{"formula": "TiCu2", "sg": "P6/mmm", "xc": "optB86b-vdW", "calculated VBM–CBM gap [eV]": 0.0}
{"formula": "Ni3Te2Se4", "sg": "C2/m", "case": "(110) surface, 3.6 Å film", "xc": "HSEsol", "calculated VBM–CBM gap [eV]": 0.0}
{"formula": "W3MoCr2", "sg": "P4/mmm", "case": "(101) surface, 11.6 Å film", "xc": "hybrid DFT (HSE06)", "calculated VBM–CBM gap [eV]": 0.0}
{"formula": "K2Pd3Te4", "sg": "Fmmm", "xc": "optB88-vdW", "calculated VBM–CBM gap [eV]": 0.0}
{"formula": "Ta2NbAsP2(010)", "sg": "Amm2", "case": "19.9 Å thin film", "xc": "r2SCAN+D3(BJ)-ATM", "calculated VBM–CBM gap [eV]": 0.0}
{"formula": "low-temperature chromium(III) iodide", "case": "nanosheet, 1 ML", "experiment": "CrI3 (R-3): optical gap 1.51 eV (film, 2 layers, 10 K, transmission absorption spectroscopy)", "xc": "HSE06+D3(BJ)", "calculated VBM–CBM gap [eV]": 1.9}
{"formula": "dibarium silicide(010)", "sg": "Pnma", "case": "13.2 Å thin film", "xc": "DFT (r2SCAN)", "calculated VBM–CBM gap [eV]": 0.3}
{"formula": "Tl2ReCl6", "sg": "Fm-3m", "case": "(111) surface, 22.5 Å film", "xc": "BLYP", "remark": "not the ground state", "calculated VBM–CBM gap [eV]": 0.7}
{"formula": "In2AlAs3", "sg": "C222_1", "xc": "DFT (PBEsol)", "calculated VBM–CBM gap [eV]": 0.3}
{"formula": "Cs2CaZn2Se2S2", "sg": "C2/m", "xc": "DFT (r2SCAN)", "calculated VBM–CBM gap [eV]": 2.6}
{"formula": "Y2FeGa6", "case": "(111) thin film, approximately 15 Å thick, indexed in the unit cell of the ordered structure", "xc": "DFT (PBEsol)", "calculated VBM–CBM gap [eV]": 0.0}
{"formula": "Zn2PbSnTe4", "sg": "P2/m", "xc": "DFT (r2SCAN)", "calculated VBM–CBM gap [eV]": 0.0}